- Zn2SiGeSe6 [R3, #146]: rVV10 K_0 40 GPa
- K2VCl3F [Immm, #71]: GGA-PBEsol (remark: not the ground state) modulus of rigidity (Hill average) 14.64 GPa, VRH-averaged elastic modulus E 38.20 GPa, maximum local spin moment 2.279 μB, Poisson's ratio (Voigt–Reuss–Hill average) 0.305, v_L (polycrystal) 4.421 km/s, polycrystalline shear wave velocity 2.342 km/s
- Cd5SSe3Te [R3m]: B1WC computed E_gap 0.77 eV
- LaAg2Al2 [I4/mmm, #139]: GGA-PBEsol frequency of the lowest Γ-point optical mode (negative values denote imaginary frequencies) 58.66 1/cm
- ZrSn2S2Se4 [P3m1, #156], +1.2% uniaxial strain along [0001]: HSE06+D3(BJ) cell volume per atom 23.7 A^3/atom
- MgPt6Pd [Fm-3m, #225]: PET-OMAD-S (machine-learned potential) v_L (polycrystal) 4.328 km/s, polycrystalline shear wave velocity 2.079 km/s, Debye temperature from elastic wave velocities 283.0 K
- Y3AsSe2 [C2/m, #12]: GGA-PBEsol N(E) within ~0.4 eV of E_F 0.401 states/eV per atom, frequency of the highest optical mode at Γ in the computed cell 219.8 1/cm
- GeBi2Te4 [R-3m], -1.5% uniaxial strain along [0001]: GFN1-xTB (tight binding) frequency of the lowest Γ-point optical mode (negative values denote imaginary frequencies) -151.8 1/cm
- Ti2Se [P4/nmm, #129]: r²SCAN N(E) within ~0.2 eV of E_F 0.870 states/eV per atom, polarization-averaged intraband plasma energy 2.606 eV, free-carrier plasma energy in the ab plane 3.138 eV, Drude ħω_p (c-axis component) 0.818 eV, (ρλ)_avg over directions 22.79 10⁻¹⁶ Ω m², basal-plane ρλ 15.70 10⁻¹⁶ Ω m²
- Ni6Ge2Si [P-62m, #189], +2% biaxial strain in the (0001) plane, other dimensions held: GGA-PBEsol N(E) within ~0.2 eV of E_F 0.362 states/eV per atom, E(ε) − E(0) 12.66 meV/atom, mean in-plane stress (negative in compression) 8.389 GPa
- Zr2Si [I4/mcm, #140]: PET-MAD-S 1.6 (machine-learned potential) cell volume per atom 19.6 A^3/atom; vs lab value: volume 19.39 Å³/atom (diffraction)
- YAl2 [P6/mmm, #191], +2% biaxial strain in the (0001) plane: TPSS cell volume per atom 21.1 A^3/atom
- K2Li2SnTe4 [Fmm2, #42], +3.6% biaxial strain in the (001) plane: HSE computed minimum direct band gap 2.080 eV
- AlHf4N4 [I4/m, #87], at 8 GPa: GAM cell volume per atom 12.0 A^3/atom
- Mg2Cd3Se5 [R-3m, #166], +5.4% shear strain between [1-100] and [11-20]: r²SCAN (remark: without LO-TO splitting) highest-frequency Γ mode without LO–TO splitting 303 1/cm
- Ba2ScTaO6 [I4/mmm, #139], on the lattice of Ba2YTaO6: GW (G0W0@HSE06) computed minimum direct band gap 5.071 eV; vs lab value: unstrained Ba2ScTaO6 (Fm-3m): band gap 4.66 eV (powder, diffuse reflectance)
- CrNbC2 [Pmm2, #25]: MS-PBEl cell volume per atom 9.9 A^3/atom
- Li2Nb2Se3S [P3m1, #156]: MACE-MPA-0 (machine-learned potential) (remark: without LO-TO splitting) highest-frequency Γ mode without LO–TO splitting 319 1/cm
- LaCuAs [P63/mmc]: HSE formation energy -1.10 eV/atom
- Pd3Sn [Pmmn]: PET-MAD-S 1.6 (machine-learned potential) frequency of the lowest Γ-point optical mode (negative values denote imaginary frequencies) 51.39 1/cm
- InAsS3 [Cmc21]: MACE-MPA-0+D3(BJ) (machine-learned potential) cell volume per atom 21.6 A^3/atom
- Mg2NaAlTe4 [I-42m, #121]: HSE computed minimum direct band gap 3.039 eV
- La2Pt4ZnAg3 [C222, #21], +1% biaxial strain in the (100) plane: r²SCAN cell length a 5.595 angstrom, b 12.97 angstrom, lattice parameter c 5.696 angstrom, crystallographic density D_x 11.63 g/cm3, avg. NN distance r_NN 2.766 angstrom, shortest bond length from Zn to its first coordination sphere 2.662 angstrom
- AlBSb2 [Pmn21]: M06-2X computed minimum direct band gap 2.462 eV